First-principles data

| Formula | Symmetry | Case | Theory | Remark | Result | experiment |
|---|---|---|---|---|---|---|
| Na2ZnGeO4(110) surface | C2221 | 10.9-Å-thick slab | HSE06@PBE | - | calculated smallest direct gap 4.386 eV | - |
| TaWMo2N4 | P3m1 | neutral tantalum vacancy, 32-atom simulation cell, with respect to the elemental phases | DFT-PBEsol | - | ΔE_f 0.78 eV | - |
| monoclinic Ba2BiTaO6 | - | - | HSE06@PBE | - | calculated smallest direct gap 3.648 eV | Ba2BiTaO6 (R-3): band gap = 3.2 eV (film, 40 nm, optical absorption) |
| trirutile MgTa2O6(001) surface | - | 13.9-Å-thick slab | DFT-PBE | - | surface formation energy 1.96 J/m^2 | - |
| LaTaN2O | Fmmm | carbon dopant on a nitrogen site (6-fold site), 1 out of 12 | DFT-PBEsol | - | lattice parameter a 7.872 Å; length of lattice vector b 7.975 Å; cell parameter along the c axis 8.285 Å; average distance from the dopant site to its 2 nearest neighbors 2.102 Å; volumetric strain based on volume per atom 0.630 % | - |
| Ga6P3AsSb2 | Pm | - | r2SCAN+D4 | - | calculated width of the largest electronic gap close to E_F 0.300 eV; calculated highest occupied to lowest unoccupied eigenvalue gap 0.300 eV | - |
| ScAlO3 | R3c | (11-20) surface, 5.1 Å film | DFT-PBE | doubtful: it includes the strain energy of another functional's geometry | surface formation energy 1.42 J/m^2 | - |
| BiSb3Se4Te2 | Pm | 2D form, number of layers: 1 | HSE06@PBE | - | calculated E_g 1.36 eV | - |